Computed values

compound & symmetry & case & measured & functional & remark & result \\
\hline
Hg$_{4}$S$_{3}$Se & No. 139 & - & - & LAK & - & mean atomic volume 23.5 Å3/atom \\
Mg4Rh4PbSi3 & I4mm & - & - & r2SCAN & without LO-TO splitting & highest Γ-point phonon frequency 363 cm^-1 \\
2H-niobium disulfide & - & +3% strain along [11$\bar{2}$0], no Poisson relaxation & unstrained NbS2 (P63/mmc): band gap = 0 eV (a metal, no gap) & revTPSS & - & calculated bandgap 0.00 eV \\
Ti2Rh4SiGe & Cmmm & +0.75% biaxial strain in the (001) plane & - & r2SCAN & without LO-TO splitting & highest Γ-point phonon frequency 362 cm^-1 \\
aluminum monoxycarbide & No. 122 & - & - & HSE06 & - & calculated bandgap 2.85 eV \\
SrMgAgSn$_{2}$ & No. 22 & - & - & MS-PBEl & - & mean density of states in a window of roughly ±0.4 eV centred on E$_{F}$ 0.238 states/eV per atom \\
Zr2Al & I4/mcm & - & - & PET-MAD-S 1.6 (machine-learned potential) & - & lowest zone-centre optic mode frequency (negative when imaginary) 85.33 cm^-1 \\
Y4ZnGa3 & P4/mmm & - & - & rSCAN & - & mean density of states in a window of roughly ±0.2 eV centred on E$_{F}$ 0.469 states/eV per atom \\
HfRhPt & No. 194 & - & - & PET-MAD-S 1.6 (machine-learned potential) & - & B$_{0}$ 198 GPa \\
wurtzite indium arsenide & No. 186 & ε_[0001] = +0.8%, uniaxial & InAs (P63mc): highest zone-centre phonon = 217.2 cm⁻¹ (nanostructure, 78 K, Raman scattering) & vdW-DF2 & without LO-TO splitting & highest Γ-point phonon frequency 183 cm^-1 \\
LaLuCo$_{2}$Si$_{2}$ & No. 74 & - & - & r2SCAN & - & E$_{form}$ -0.66 eV atom⁻¹ \\
Pb3MgSe4 & P4/mmm & - & - & r2SCAN+SOC & - & mean atomic volume 27.5 Å3/atom \\
NiSn & No. 194 & - & - & rSCAN & - & mean density of states in a window of roughly ±0.2 eV centred on E$_{F}$ 0.500 states/eV per atom; Fermi-surface average of v$_{F}$ 7.251 10⁵ m/s \\
BeCd2O3 & Imm2 & - & - & HSE06 & - & calculated direct gap E$_{g}$,dir 1.911 eV \\
LaIrPt & No. 74 & - & - & r2SCAN+rVV10 & - & calculated bandgap 0.00 eV \\
In3GaAs3Sb & Pmm2 & - & - & r2SCAN & - & lowest zone-centre optic mode frequency (negative when imaginary) 42.52 cm^-1 \\
TiTaWAg & No. 99 & - & - & PBEsol & - & lowest zone-centre optic mode frequency (negative when imaginary) 108.2 cm^-1; phonon-limited basal-plane resistivity at 300 K 36.35 μΩ-cm; phonon-limited electrical resistivity ρ$_{c}$ at 300 K 25.10 μΩ-cm; λ$_{ep}$ 0.596; electron mean free path at 300 K 3.335 nm \\
Ba$_{2}$Cu$_{2}$HfSe$_{5}$ & No. 12 & - & - & MACE-MPA-0 (machine-learned potential) & - & B$_{0}$ 45 GPa \\
Al$_{3}$B$_{2}$P$_{3}$As$_{2}$ & No. 160 & (0001) biaxial strain, ε = +1.5% & - & r2SCAN & - & lowest zone-centre optic mode frequency (negative when imaginary) 71.10 cm^-1 \\
anti-NiAs-type niobium nitride & - & - & volume = 10.55 Å³/atom (diffraction) & CHGNet 0.3.0 (machine-learned potential) & - & mean atomic volume 10.9 Å3/atom \\
TiRu$_{2}$IrAl$_{2}$ & No. 65 & - & - & HSE06 & - & mean atomic volume 13.6 Å3/atom \\
HZO & No. 65 & at a pressure of 6 GPa & - & revM06 & - & calculated direct gap E$_{g}$,dir 7.502 eV \\
TiAs2S6 & R3 & +0.75% biaxial strain in the (0001) plane & - & r2SCANh+SOC & - & calculated bandgap 2.14 eV \\
InAl$_{2}$B$_{2}$N$_{5}$ & No. 44 & ε_[001] = -3%, uniaxial & - & TPSS & - & calculated direct gap E$_{g}$,dir 2.391 eV \\